Computed values

We ran GGA-PBEsol on monoclinic cadmium zinc mercury sulfide (Cd9Zn2HgS12) (space group #8) and found that its calculated band gap is 1.00 eV. When rhombohedral AlGaPSb(11-20) surface (space group #160) (8.2 Å thick layer) is calculated with HSE06@PBE, the calculated band gap is 1.43 eV. We ran DFT-LDA on trigonal indium aluminum antimonide (In2AlSb3) (space group #156) and found that its calculated band gap is 0.24 eV. When trigonal intermetallic Zr10AlGaSn6 (space group #162) is calculated with rVV10, the calculated band gap is 0.00 eV. When aragonite-type strontium carbonate is calculated with HSE06@PBE, the calculated band gap is 6.52 eV. When diamond-cubic Ge (space group Fd-3m) is calculated with r²SCAN, the calculated band gap is 0.37 eV. We ran HSE06@PBE on rhombohedral dicesium oxide (Cs2O) (space group #166) and found that its calculated band gap is 1.83 eV. As measured, it has a band gap of 2.0 eV. When the (11-20) surface plane of trigonal gallium aluminum nitride (GaAlN2) (space group #156) (4.7 Å thick layer) is calculated with DFT-LDA, the calculated band gap is 1.61 eV. When MoReS3Se (space group Pm) is calculated with r2SCAN+D3(BJ), the calculated band gap is 0.00 eV. When rhombohedral BiTlSeTe (space group #160) is calculated with DFT-LDA, the calculated band gap is 0.16 eV. We ran mBJ on Hf2ZnHgO6 (space group R3) and found that its calculated band gap is 3.15 eV. When a slab cut parallel to the (100) plane of intermetallic ThNi (roughly 14 Å in thickness, outermost Th sites occupied by La) is calculated with r²SCAN, the calculated band gap is 0.00 eV. When rhombohedral scandium sesquioxide (Sc2O3) (space group #167) is calculated with r²SCAN, the calculated band gap is 4.75 eV. As measured, Sc2O3 (cubic, Ia-3) has a band gap of 6.0 eV. We ran PBE+D3 on the (100) surface of epsilon-Ag3Sn (space group Pmmn) (7.1 Å film) and found that its calculated band gap is 0.00 eV. As measured, bulk Ag3Sn (Pmmn) has a band gap of 0 eV (a metal, no gap). We ran BLYP on hexagonal lithium iron nitride (LiFeN) (space group #186) and found that its calculated band gap is 0.15 eV. When trigonal lithium metaniobate(11-20) surface (7.8 Å thick layer) is calculated with r²SCAN, the calculated band gap is 3.37 eV. When bulk LiNbO3 (ferroelectric, congruent, R3c) is measured, the optical gap is 3.94 eV (UV-VIS absorption). When the (11-20) surface of In2S3 (space group R-3) (12.9 Å film) is calculated with DFT-LDA, the calculated band gap is 1.00 eV. Measurements on bulk In2S3 (I41/amd) find a band gap of 2.1 eV. We ran HSE06@PBE on monoclinic Bi2Sb2Se3Te2S (space group #6) and found that its calculated band gap is 0.22 eV. When a two-dimensional structure of 4H-stannic sulfide (space group #186) (3L) is calculated with PBE+D3(BJ), the calculated band gap is 1.30 eV. Experimentally, bulk SnS2 (4-layer polytype, P63mc) has a band gap of 2.22 eV (optical absorption). When the (11-20) surface plane of rhombohedral sodium bismuth disulfide (NaBiS2) (space group #166) (16.3 Å thick layer) is calculated with HSE06@PBE, the calculated band gap is 2.26 eV. In the lab, NaBiS2 (alloy, Fm-3m) shows a band gap of 1.4 eV (nanostructure, optical absorption). We ran HSE on trigonal lithium copper chloride (LiCuCl2) (space group #156) and found that its calculated band gap is 3.28 eV. When zinc-blende ZnO is calculated with WC, the calculated band gap is 0.82 eV. When it is measured, the band gap is 3.27 eV (zinc blende). We ran PBE0 on orthorhombic Sb2SeS2 (space group #62) and found that its calculated band gap is 2.19 eV. In the lab, Sb2SeS2 (alloy, Pnma) shows a band gap of 1.42 eV (film, optical transmission). When β-gallium monosulfide (space group #194) is calculated with HSE06@PBE, the calculated band gap is 2.25 eV. In the lab, it shows a band gap of 2.59 eV (beta polytype, hexagonal, 77 K). When the (110) surface plane of indium monophosphide (InP) (16.6 Å thick layer) is calculated with HSE06@PBE, the calculated band gap is 1.66 eV. Experiment gives bulk InP (F-43m) a band gap of 1.34 eV (298 K). We ran HSE06@PBE on monoclinic indium gallium selenide (InGa3Se4) (space group #8) and found that its calculated band gap is 1.22 eV. When monoclinic SnGeSe2 (space group #11) is calculated with HSE06@PBE (remark: doubtful: the k-points may have missed a band edge, or a crossing of bands), the calculated band gap is 1.01 eV. We ran HSE06@PBE on orthorhombic germanium(II) sulfide (space group #62) and found that its calculated band gap is 1.62 eV. Measurements on it find a band gap of 1.8 eV (orthorhombic). We ran WC on Sn5Si3 (space group P-43m) and found that its calculated band gap is 0.00 eV. When trigonal Pt2S2SeTe (space group #156) is calculated with DFT-LDA, the calculated band gap is 0.00 eV. We ran DFT-LDA on monoclinic Ga2InAl3P2Sb4 (space group #5) and found that its calculated band gap is 0.31 eV. When the (11-20) surface plane of rhombohedral zinc tin nitride (ZnSnN2) (space group #160) (3.4 Å thick layer) is calculated with GGA-PBE, the calculated band gap is 0.99 eV.